Calculated properties

ordered Ge0.125Si0.875 [P-43m, No. 215] was studied in r²SCAN, where its formation energy from the elements equals 0.0 eV/atom.
Within derived from AMSET without the carriers' screening of phonons (r2SCAN's bands fitted to HSE06's, with spin-orbit coupling), and from the phonons' Boltzmann equation (r2SCAN), chalcopyrite copper gallium diselenide (temperature: 300, bands: hse06, carriers: electrons, doping: 19) is found to have a maximum figure of merit zT under electron doping at room temperature based on the computed lattice thermal conductivity of 0.0213.
Zr3ON [C2/m, No. 12] (spin-orbit: if heavy) was studied in r²SCAN, where its r2SCAN resistivity of a square wire of width 8 nm at room temperature, including any spin-orbit correction equals 77.1 μΩ·cm.
Within r2SCAN+DMFT at 600 K with a fixed double counting, Fe4Ni15Ge [P4/mmm, No. 123] is found to have a daylight transmittance of a 10 nm film of the metal from dynamical mean-field theory of 26 %, a band gap in the paramagnetic state (DMFT optics) of 0.0 eV, a ratio of DMFT to DFT optical spectral weight up to 0.5 eV of 59 %, a DMFT absorption coefficient at 5000 nm of 30.1 per μm, a reflectance at a wavelength of 5000 nm from dynamical mean-field theory of 85 % and a solar absorptance αs of a planar surface (DMFT) of 31.2 %.
Ti4ZnN2 [P63/mmc, No. 194] was studied in r²SCAN, where its crystal density equals 5.30 g/cc, its cohesive energy equals 5.51 eV/atom and its density of states at the Fermi level equals 0.867 per eV per atom.
The (110) surface of Hf2N [Pnnm] was studied in r²SCAN, where its work function equals 3.6 eV.
Within r2SCAN+rVV10, Mg2HgTe3 [Imm2, No. 44] is found to have a net magnetic moment μ of 0.0 Bohr magnetons per atom.
CaCd3Se4 [P-43m] was studied in r2SCAN+rVV10, where its net magnetic moment μ equals 0.0 Bohr magnetons per atom.
Ti4AgIn [Cmmm, No. 65] was studied in r²SCAN, where its mean atomic volume equals 18 A^3/atom.
Within DD-r2SCANH with spin-orbit coupling, TiSn3O8 [Immm] is found to have a theoretical band gap of 4.6 eV.
Within r²SCAN, Mg2SnSiAs4 [I-4] is found to have a phonon thermal conductivity κph in the direction where it is highest, from the Boltzmann equation with r2SCAN at room temperature of 14.51 W m-1 K-1.
Y2ZrN3 [P-3m1, No. 164] was studied in r²SCAN, where its electron-phonon resistivity at room temperature along the direction of highest conductivity equals 17.89 μΩ·cm.
BiTeCl (bismuth tellurochloride) [P63mc, No. 186] was studied in HSE, where its theoretical smallest direct band-gap energy Eg,dir equals 1.84 eV. Experiment gives it a band gap of 0.77 eV (an absorption edge that doping may raise slightly, at 5 K, by infrared transmission, on thin flakes).
Within Meep, on r2SCAN, PdAg5 [Cmmm] is found to have a contrast of the reticle's dense line/space pattern of 96.4 % and a two-pitch best-focus delta of the mask of 10.8 nm.
PbTaSe2 [P-6m2, No. 187] was studied in G₀W₀@r2SCAN, where its hot-electron lifetime at 2 eV (G0W0) equals 7.9 fs, its G₀W₀ IMFP for 2 eV electrons equals 5.4 nm, its G₀W₀ IMFP for 5 eV electrons equals 0.8 nm, its quasihole lifetime at 2 eV from one-shot GW equals 9.1 fs and its hot-hole inelastic mean free path λh at 2 eV from one-shot GW equals 3.6 nm.
Within r2SCAN with the gap of HSE06, with independent particles, Sr2GaTaO6 (strontium gallium tantalate) [I4/m, No. 87] is found to have a largest principal value of the long-wavelength refractive index n∞ of 2.00 and an E0 (Wemple-DiDomenico model) of 10.0 eV.
wurtzite cadmium sulfide [P63mc, No. 186] was studied in r²SCAN, where its theoretical band gap equals 1.6 eV. As measured, CdS (P63mc) has a band gap of 2.41 eV (wurtzite, direct).
The (010) surface of VO2 [C2] was studied in r²SCAN, where its work function equals 5.0 eV. In the lab, VO2 (P21/c) shows a work function of 4.81 eV.
GaCrSbO6 [P42nm] was studied in Boltzmann equation in the hybrid HSE06 (remark: without scattering by spins), where its lattice thermal conductivity anisotropy ratio κ_max/κ_min at room temperature (BTE, HSE06) equals 1.04, its lattice contribution to the thermal conductivity at room temperature, minimized over direction (Boltzmann equation, HSE06 hybrid functional) equals 14.61 W m-1 K-1 and its κl,avg (HSE06, T = 300 K) equals 14.79 W m-1 K-1.
ordered CuIn0.5Al0.5Se2 [I-4, No. 82] was studied in r2SCAN+rVV10, where its net magnetic moment μ equals 0.0 Bohr magnetons per atom.
DyNi2Ga [Pna21, No. 33] was studied in r²SCAN (remark: 4f moments left out), where its net magnetic moment μ equals 0.0 Bohr magnetons per atom.
Within r2SCAN's harmonic phonons, and in part a learned potential's expansion of a structure that it relaxed and DFT didn't, alpha-magnesium sulfate is found to have a band gap shift due to zero-point motion, with phonons from r2SCAN of -846 meV, a vibrational correction to the static bandgap at room temperature from r2SCAN lattice dynamics of -1024 meV and a dE_g/dT near 300 K (r2SCAN phonons) of -1.146 meV/K.
CuSc5S8 [F-43m, No. 216] was studied in an optimally tuned hybrid (PBE-based, with a spin-orbit correction), where its min. direct gap minus Eg (optimally tuned hybrid DFT) equals 0.00 eV.
Within r2SCAN+rVV10, zinc-blende indium arsenide [F-43m, No. 216] is found to have a formation energy from the elements of -0.4 eV/atom. In experiments on InAs (F-43m), the formation enthalpy is -58.6 kJ/mol (298 K).
TlCa2IrO6 [C2/m, No. 12] was studied in r²SCAN, where its mean atomic volume equals 13 A^3/atom.
Co2CuSi4 [R-3m, No. 166] was studied in r²SCAN, where its net magnetic moment μ equals 0.0 Bohr magnetons per atom.
Within r2SCAN+D4, skippenite (Bi2TeSe2) [R-3m, No. 166] is found to have a bulk elastic modulus of 31 GPa.
ordered ZnTe0.5S0.5 [Cm, No. 8] was studied in strained cells' levels (r2SCAN, without spin-orbit coupling), where its deformation potential Ξ of the conduction band equals 5.9 eV.
LiScSeS [R3m] was studied in r²SCAN, where its crystal density equals 3.51 g/cc, its ΔE vs. competing phases equals 7 meV/atom and its cohesive energy equals 4.69 eV/atom.
Mg4NiIn [P4/mmm, No. 123] was studied in r²SCAN, where its mean atomic volume equals 20 A^3/atom.
Within r²SCAN, Ag3Au2Sn [Fddd, No. 70] is found to have a bulk elastic modulus of 108 GPa.
Within r2SCAN+rVV10, BaTaSe3 [P63/mmc, No. 194] is found to have an ωp,a of 1.61 eV, an unscreened plasma frequency along b of 1.61 eV, an ωp (E ∥ c) of 3.40 eV and a largest principal value of the plasma frequency tensor of 3.40 eV.